Simulation summary

TaWN2 (space group P-3m1) | r2SCAN | mean atomic volume 10.4 Å3/atom
sphalerite zinc telluride, +3% isotropic strain within the (001) plane | PBEsol | volumetric mass density 5.616 g/cm3 | mean nearest-neighbour distance 2.649 angstrom | d_min(Te–first shell) 2.649 angstrom | maximum first-shell bond length around tellurium 2.649 angstrom | perpendicular strain ε⊥ along the (001) normal -3.542 %; vs observed: unstrained ZnTe (zincblende, F-43m): density 5.6 g/cm³ (300 K)
CrMn2GaN (space group P4/mmm, #123) | LDA | magnetization M 0.41 μB per atom
ordered Hf0.5Zr0.5O2 (space group P-4m2, #115), -3% isotropic strain within the (100) plane | r2SCAN | energy difference ΔE with respect to the unstrained lattice 20.72 meV atom⁻¹ | average in-plane normal stress (+ tensile, − compressive) -10.47 GPa
rutile iron(II) fluoride, sheared by +3.38% between the [110] and [001] axes | r²SCAN+rVV10 (remark: doubtful: it includes the strain energy of another functional's geometry) | energy difference ΔE with respect to the unstrained lattice 1.442 meV atom⁻¹
ordered Hf0.25Zr0.75O2 (space group Amm2, #38), uniaxial strain ∥ [100]: +1.5%, transverse dimensions constant | PBEsol | mean nearest-neighbour distance 2.075 angstrom | d_min(Hf–first shell) 2.063 angstrom | maximum first-shell bond length around hafnium 2.073 angstrom
chalcopyrite-type LiPN2, -1.5% biaxial strain parallel to (001), zero out-of-plane strain | PET-MAD-S 1.6 (machine-learned potential) | energy difference ΔE with respect to the unstrained lattice 3.746 meV atom⁻¹ | average in-plane normal stress (+ tensile, − compressive) -4.459 GPa
ScInO3 (space group R32, #155) | r2SCAN | mean atomic volume 12.3 Å3/atom
alpha-PbO2-type tin dioxide | rigid-ion Morse (force field) | mean atomic volume 11.8 Å3/atom; vs observed: SnO2 (P42/mnm): volume 11.91 Å³/atom (diffraction)
WTi3Se5Te3 (space group P3m1, #156) | rVV10 | mean atomic volume 24.3 Å3/atom
CdZn2Sn (space group F-43m, #216) | r²SCAN+D3(BJ) (remark: doubtful: the k-mesh, or the interpolation on it, may be too coarse) | mean density of states in a window of roughly ±0.2 eV centred on EF 0.324 states/eV per atom
w-aluminum nitride | PET-OMat-S+D3(BJ) (machine-learned potential) | c44 110.7 GPa | νH 0.239 | Vickers hardness predicted by an empirical model 18.66 GPa | longitudinal wave velocity of the polycrystalline aggregate 10.50 km s⁻¹ | polycrystalline transverse sound velocity 6.146 km s⁻¹ | Debye temperature ΘD from the average sound velocity 929.4 K; vs observed: C44 125 GPa (wurtzite, 298 K), Poisson's ratio 0.25 (ceramic, 298 K), Knoop hardness 1230 kgf/mm² (hexagonal, load 1 kgf), longitudinal speed of sound 10.79 km/s (ceramic, average over several tests, plate impact tests), transverse speed of sound 6.27 km/s (ceramic, hot pressed, 1% porosity), Debye temperature 970 K (300 K)
wurtzite indium antimonide (space group P6_3mc, #186) | r2SCAN | formation enthalpy -0.23 eV per atom; vs observed: InSb (zincblende, F-43m): formation enthalpy -30.5 kJ/mol, or -0.158 eV/atom (300 K)
Fe4Co5Ni (space group P4/mmm, #123), uniaxial strain ∥ [100]: -1.5% | PBEsol | calculated E_gap 0.00 eV
NaCl-type barium oxide | PET-OMat-S (machine-learned potential) | bulk modulus K 68 GPa; vs observed: bulk modulus 72 GPa (powder)
HfGeSi4N8 (space group Pm, #6), +2.4% isotropic strain within the (001) plane | HSE06@PBE | calculated minimum direct band gap 4.409 eV
tin monoxide (space group Pmn2_1, #31), sheared by +2.25% between the [001] and [100] axes | PBE+D3(BJ) | min. optical phonon freq. at Γ (imag. as negative) 95.69 cm⁻¹ | average electronic part of the relative permittivity 7.478 | mean long-wavelength refractive index 2.735; vs observed: unstrained SnO (P4/nmm): refractive index 2.78 (at 589 nm)
manganese bromide (space group C2/m, #12), -0.8% isotropic strain within the (001) plane | LDA+U | largest atomic spin magnetic moment 4.557 μB; vs observed: unstrained MnBr2 (CdI2 type, P-3m1): ordered moment 5 μB (for Mn)
ordered Ge0.625Si0.375 (space group P3m1, #156), uniaxial strain ∥ [11-20]: -1% | PW91 | mean atomic volume 22.4 Å3/atom
Ag2CuAl2 (space group Immm), -0.5% biaxial strain in the (001) plane | PBE | mean atomic volume 15.8 Å3/atom
Fe2PtNi (space group Cmmm, #65) | r2SCAN | magnetization M 1.73 μB per atom
MgSnPbBr6 (space group P312, #149), at 4 GPa | HSE06@PBE | calculated minimum direct band gap 2.517 eV
Zr3Mg (space group Pm-3n, #223) | revPBE (remark: doubtful: it includes the strain energy of another functional's geometry) | formation enthalpy 0.11 eV per atom
ordered Al0.5In0.5N (space group Pmma, #51) | MACE-MPA-0 (machine-learned potential) (remark: doubtful: it includes the strain energy of another functional's geometry) | formation enthalpy -0.19 eV per atom